Computed values

Formula  Symmetry  System  Theory  Remark  Result
CoZr7Br6  No. 148  -  r²SCAN  -  total magnetic moment per atom 0.00 μ_B/atom
Al2Ge2O7  No. 15  -  a search for surface states (r²SCAN)  may differ on a face or cut of like energy  calculated total extent of surface states into the band gap 0.24 eV; calculated extent of occupied surface states into the band gap 0.05 eV; calculated intrusion of empty surface bands into the bulk gap 0.19 eV
Mg3Pt17Ga4  No. 47  -  r²SCAN  -  calculated E_g 0.00 eV
KNi2O4  No. 166  -  r²SCAN+U  -  total magnetic moment per atom 0.00 μ_B/atom
wurtzite magnesium selenide  -  -  r²SCAN+rVV10  -  shear modulus of elasticity 17 GPa; Young's modulus 45 GPa
chalcopyrite-type CuPN2  -  -  r²SCAN  -  high-frequency dielectric constant ε_∞ (r2SCAN) 6.09
SrPb2V2O8  No. 166  -  HSE  -  calculated E_g 4.38 eV
MgPH  P4/nmm  -  r²SCAN  -  total magnetic moment per atom 0.00 μ_B/atom
ordered In0.25Ga0.75N  No. 8  (10-1) facet  r²SCAN+rVV10  from the mean of two faces 1.0 eV apart  electron affinity (semilocal DFT) 4.28 eV; VBM depth below vacuum (semi-local functional) 5.66 eV
ScSeS  No. 62  (112) facet  r²SCAN+rVV10  perhaps lowered by a distortion  surface formation energy 0.19 J m⁻²
LaNb2O6  No. 12  (20-1) facet  r²SCAN  -  WF 3.51 eV
Ge3Te2O12  R-3  -  HSE  -  calculated lowest direct bandgap 1.83 eV; calculated band gap in the presence of spin-orbit coupling 1.78 eV; mass per unit volume 6.36 g/cm^3; ΔE vs. competing phases 169 meV/atom
CaGe2O5  No. 55  -  a hybrid's calculation of manganese's light (HSE06 ΔSCF on r²SCAN+U's structure, scaled to measurement)  -  luminescence energy of divalent manganese 2.36 eV
HoSbO4  P-1  -  r²SCAN+rVV10  -  CBM effective mass 0.50 m0
LiNiSn  No. 62  (101) facet  RPBE  -  RPBE adsorption energy of H -0.40 eV
Ge28Sb3  No. 160  (40-41) facet  r²SCAN+rVV10  -  surface formation energy 1.13 J m⁻²
Li29Zn2O(CN2)15(NH2)  Cm  -  r²SCAN  -  ΔH_f -0.72 eV/atom
beta-NbPd3  Pmmn  (011) surface  r²SCAN  -  WF 4.65 eV
Zn15Ni13Co2O30(OH)2  No. 8  -  r²SCAN+U  -  bulk elastic modulus 187 GPa
K3BiO  P21/m  -  r²SCAN+rVV10  -  bulk elastic modulus 15 GPa
hafnium disulfide  No. 227  -  evGW0 from r²SCAN  -  minimum vertical QP gap in eigenvalue-only self-consistent GW with fixed W (evGW0) 1.87 eV
BaLaScRuSiO3  No. 129  -  r²SCAN  -  bulk elastic modulus 123 GPa
NiPt6Al2  No. 69  (010) facet  r²SCAN  on (010), next to Pt  kinetic barrier to dissociation of surface-bound H2O with the r2SCAN meta-GGA 1.02 eV; dissociative adsorption barrier of gas-phase H2O (r2SCAN) 0.67 eV; dissociative chemisorption energy of H2O with fragments on neighbouring sites at the r²SCAN level 0.06 eV; DFT-r2SCAN transition-state energy for bond cleavage in H2O 0.67 eV
Ta14Nb4W6GeS3  No. 99  -  r²SCAN  -  total magnetic moment per atom 0.00 μ_B/atom
HfSn4O6  P-421c  -  r²SCAN  -  bulk elastic modulus 31 GPa
La3Mg3HfTaO12  No. 70  -  r²SCAN  with most of the surface rearranged  elongation of the equilibrium crystal shape 1.04; equilibrium morphology flatness 1.01; Wulff area fraction of the main facet family 43 %; area-weighted mean surface energy from the Wulff construction 1.39 J m⁻²; nanoparticle formation energy (size 5 nm) -3.317 eV/atom; sphericity Ψ of the equilibrium particle shape 0.96
Ga7Al9SiAs15  R3m  (10-11) surface  r²SCAN  on the Ga2Al2SiAs3 side of (10−11), with the saddle 0.61 eV below the gas  dissociative adsorption barrier of gas-phase NH3 (r2SCAN) 0.00 eV
Ba7Ca8Ni(O2)16  P1  -  r²SCAN  -  ΔH_f -1.95 eV/atom
Nb31C32  No. 221  -  GGA-PBEsol  -  mass per unit volume 7.73 g/cm^3; ΔE vs. competing phases 72 meV/atom; N(E_F) 0.36 per eV per atom
Co8Rh  No. 139  -  r²SCAN  -  bulk elastic modulus 210 GPa
Fe4Pd4B  No. 139  -  r²SCAN  -  mass per unit volume 9.18 g/cm^3; ΔE vs. competing phases 182 meV/atom; E_coh per atom 4.58 eV/atom; N(E_F) 0.58 per eV per atom
KCuSe  Pnma  -  r²SCAN+rVV10  -  ΔH_f -0.75 eV/atom